SevenNet-l3i5 (machine-learned potential) predicts that a neutral Hf vacancy (11-fold site) in Hf6NiTe2 (P31m) (27-atom cell, from the pure elements) has a formation energy of 0.8 eV. DFT-LDA gives a neutral F interstitial in SnGe2Si9 (Cm) (36-atom cell, from the pure elements) (remark: doubtful: it includes the strain energy of another functional's geometry) a formation energy of -2.3 eV. DD-RSH-CAM gives a Bi-for-Se substitution (site 2 of 3) in monoclinic As2Se3 (#14) (1 out of 24) a theoretical widest gap near the Fermi level of 1.063 eV, a theoretical gap between filled and empty levels of 1.063 eV, a net spin moment of the cell of 1 μB and a largest spin moment on one atom of 0.379 μB. In experiments on undoped As2Se3 (P21/c), the band gap is 1.99 eV (single crystal, 10 K, electroabsorption). DD-RSH-CAM gives a neutral Cd-on-Mg antisite (site 3 of 3) in Mg3CdZn2Te6 (#8) (calculated in a cell of 36 atoms) a theoretical widest gap near the Fermi level of 2.587 eV and a theoretical gap between filled and empty levels of 2.587 eV. HSE06 hybrid DFT gives Al substituting for Ni in Ni3In2Se2 (R-3m) (1 in 12) a substitution energy of 0.3 eV. r2SCAN meta-GGA gives a (001)-oriented surface of MgZr2N3 (#62) (9.5 Å thick) a density of states within about 0.2 eV of the Fermi level of 0.260 states/eV per atom. DFT (PBEsol) gives a (110)-oriented surface of RhPdZnAl (#99) (8.5 Å thick) a surface energy of 1.7 J/m2. AM05 predicts that In4P2AsSb (#6) has a theoretical gap between filled and empty levels of 0.087 eV. r2SCAN meta-GGA predicts that Sn2Si5C4Ge3 (#1) has a density of states within about 0.4 eV of the Fermi level of 0.106 states/eV per atom. DFT-LDA gives a S-for-Se substitution in MoCu3Se4 (#215) (1 out of 16) a density of states within about 0.4 eV of the Fermi level of 0.771 states/eV per atom. DFT (PBEsol) gives Hf2ZrN (#65) (remark: without LO-TO splitting) a highest zone-center phonon frequency of 633 cm-1. DFT (PBEsol) predicts that Sb substituting for As (next to 6 Os and 3 Zr) in ZrOsAs (P31m) (1 in 9) has a substitution energy of 1.1 eV.